ordered Cd0.4Zn0.6S0.4Te0.6 (space group R3m, rhombohedral) by HSE06 (remark: without LO-TO splitting) -> top zone-centre optical mode 312 cm-1
ordered AlSI0.5Br0.5 (space group Cm, monoclinic), applied [010]–[100] shear of +3.6% by rev-vdW-DF2 (remark: without LO-TO splitting) -> top zone-centre optical mode 474 cm-1
Mg4RhAg (space group P4/mmm), at 3 GPa by PET-OMAD-S (machine-learned potential) (remark: without LO-TO splitting) -> top zone-centre optical mode 352 cm-1
Cd2Be4S3Se3 (space group P3m1) by r²SCAN (remark: without LO-TO splitting) -> top zone-centre optical mode 640 cm-1
stannite-type Cu2ZnSnS4, ε_[100] = +0.75%, uniaxial by PBEsol (remark: without LO-TO splitting) -> top zone-centre optical mode 342 cm-1; vs expt.: unstrained Cu2ZnSnS4 (I-4): highest zone-centre phonon = 352 cm⁻¹ (single crystal, polarised Raman scattering)
ScCuAg (space group I4mm, tetragonal) by PET-OMat-S (machine-learned potential) (remark: without LO-TO splitting) -> top zone-centre optical mode 230 cm-1
Ta2WTi (space group Fm-3m, cubic), constrained to the Ta2WCu lattice by PET-OMat-S (machine-learned potential) (remark: without LO-TO splitting) -> top zone-centre optical mode 240 cm-1
LaNiAs (space group I41md, tetragonal) by HSE06 (remark: without LO-TO splitting) -> top zone-centre optical mode 243 cm-1
Sr2AuSb (space group Amm2, orthorhombic) by PBEsol (remark: without LO-TO splitting) -> top zone-centre optical mode 138 cm-1
MgCeSn (space group I4/mmm, tetragonal) by SevenNet-l3i5 (machine-learned potential) (remark: without LO-TO splitting) -> top zone-centre optical mode 193 cm-1
CdB2PbO6 (space group R-3) by revPBE0 (remark: without LO-TO splitting) -> top zone-centre optical mode 1230 cm-1
Ni4Au (space group C2/m, monoclinic), constrained to the Pt4Au lattice by EAM (force field) (remark: without LO-TO splitting) -> top zone-centre optical mode 146 cm-1